Simulation summary

L11 PtCo by GGA-PBEsol => magnetic moment 1.09 Bohr magnetons per atom; vs measured: PtCo (tetragonal, P4/mmm): saturation moment per atom 1.18 μB
TiNiSi-type MnCoSi, (100) surface, 8.6 Å thick layer by LDA => magnetic moment 1.27 Bohr magnetons per atom
molybdenum iron boride MoFe$_{2}$B$_{4}$ (space group Immm), (001) surface, 12.5 Å thick layer by r²SCAN => magnetic moment 0.42 Bohr magnetons per atom
diiron boride (Fe$_{2}$B) (space group I4/mcm), (101) surface, 6.3 Å thick layer by LDA => magnetic moment 1.05 Bohr magnetons per atom
MnNi2Ge2 (space group Cmcm), (001) surface, 5.0 Å film by GGA-PBEsol => magnetic moment 0.63 Bohr magnetons per atom
molybdenum cobalt silicide MoCoSi (space group F$\bar{4}$3m), (110) surface, 9.8 Å thick layer by GGA-PBE => magnetic moment 0.01 Bohr magnetons per atom
ScVSn$_{2}$ intermetallic (space group Pmn2$_{1}$) by GGA-PBEsol => magnetic moment 0.34 Bohr magnetons per atom
L11 NiCu (space group R-3m), (10-10) surface, 5.0 Å film by GGA-PBEsol => magnetic moment 0.20 Bohr magnetons per atom
TaMo intermetallic, thin (100)-oriented layer, thickness ≈ 10 Å, W substituted for the outermost Ta by LDA (VWN) (remark: doubtful) => magnetic moment 0.00 Bohr magnetons per atom
SrCaVTaO$_{6}$ (space group Pmmm) by GGA-PBEsol => magnetic moment 0.19 Bohr magnetons per atom
Fe$_{2}$PtPd intermetallic (space group Pmmm) by WC => magnetic moment 1.65 Bohr magnetons per atom
lithium nickelate (LiNiO$_{2}$) (space group C2/m), (100) surface, 7.2 Å thick layer by GGA-PBE => magnetic moment 0.25 Bohr magnetons per atom
bcc Fe (space group Im-3m), (110) surface, 9.8 Å film by GGA-PBE => magnetic moment 2.25 Bohr magnetons per atom
cobalt aluminide (CoAl) (space group R$\bar{3}$m), (10$\bar{1}$0) surface, 3.9 Å thick layer by GGA-PBEsol => magnetic moment 0.43 Bohr magnetons per atom
yttrium mononitride (YN), thin (001)-oriented layer, thickness ≈ 7 Å, Gd substituted for the outermost Y by PBEsol+U => magnetic moment 2.33 Bohr magnetons per atom
manganese zinc sulfide MnZnS$_{2}$ (space group P4/mmm), (110) surface, 9.8 Å thick layer by r²SCAN => magnetic moment 1.21 Bohr magnetons per atom
cobalt metastannate (CoSnO$_{3}$) (space group R32) by GGA-PBEsol => magnetic moment 0.60 Bohr magnetons per atom
chromium tantalum niobium selenide Cr$_{2}$TaNbSe$_{8}$ (space group Pm) by MS2 => magnetic moment 0.47 Bohr magnetons per atom
CrGeTe$_{2}$, thin (10$\bar{1}$0)-oriented layer, slab thickness of about 11 Å, indexed in the ordered cell, Te atoms nearest the surface replaced with Se by GGA-PBE (remark: doubtful: the cell may not be fully relaxed) => magnetic moment 1.00 Bohr magnetons per atom
FeCo$_{4}$ intermetallic (space group C2/m), (001) surface, 15.8 Å thick layer by GGA-PBEsol => magnetic moment 1.81 Bohr magnetons per atom
cobalt (Co), thin (0001)-oriented layer, thickness ≈ 14 Å, Pd substituted for the outermost Co by revPBE => magnetic moment 1.28 Bohr magnetons per atom
titanium monosilicide (TiSi), thin (001)-oriented layer, thickness ≈ 10 Å, Al substituted for the outermost Si by GGA-PBE => magnetic moment 0.17 Bohr magnetons per atom
potassium nickel sulfide KNi$_{2}$S$_{2}$ (space group I4/mmm) by GGA-PBE (remark: doubtful) => magnetic moment 0.17 Bohr magnetons per atom
hexagonal iron germanide by GGA-PBEsol => magnetic moment 0.64 Bohr magnetons per atom; vs measured: FeGe (cubic B20, P213): saturation moment per atom 0.5 μB
C38-type manganese aluminum germanide, (100) surface, 7.8 Å thick layer by GGA-PBE => magnetic moment 0.86 Bohr magnetons per atom
YCrO3 (space group Pnma), (001) surface, 5.2 Å film by LDA (remark: not the ground state) => magnetic moment 0.60 Bohr magnetons per atom
MnFeAlGaF$_{10}$ (space group Cm) by GGA-PBEsol => magnetic moment 0.64 Bohr magnetons per atom
Heusler Co$_{2}$MnGa by GGA-PBEsol => magnetic moment 1.02 Bohr magnetons per atom; vs measured: saturation moment per atom 1.018 μB (single crystal, 5 K, SQUID magnetometry)
MnNi$_{2}$Al intermetallic (space group Fm$\bar{3}$m), (110) surface, 8.1 Å thick layer by LDA => magnetic moment 0.99 Bohr magnetons per atom
MnFe2Ni3 (space group P2/m), (001) surface, 6.1 Å film by LDA => magnetic moment 1.81 Bohr magnetons per atom
cubic lanthanum orthoferrite by GGA-PBE => magnetic moment 0.60 Bohr magnetons per atom; vs measured: LaFeO3 (orthorhombic perovskite, Pnma): saturation moment per atom 0.0088 μB (single crystal, in a saturating field, weak ferromagnetic moment of canted antiferromagnet)
vanadium manganese boride VMnB$_{2}$ (space group Amm2) by GGA-PBEsol => magnetic moment 0.33 Bohr magnetons per atom